{"formula": "chalcopyrite AgGaS2", "sg": "I-42d", "experiment": "volume 21.15 Å³/atom (diffraction)", "xc": "DFT-LDA", "atomic volume [Å^3/atom]": 20}
{"formula": "ScAu5", "sg": "F-43m", "xc": "r2SCAN meta-GGA", "remark": "without LO-TO splitting", "highest Γ-point phonon frequency [cm^-1]": 245}
{"formula": "Zr3Cu4Ge2", "sg": "P-62m", "xc": "DFT-LDA", "enthalpy of formation [eV/atom]": -0.5}
{"formula": "SrZn2As2", "sg": "P-3m1", "xc": "WC", "calculated min. direct gap [eV]": 0.249}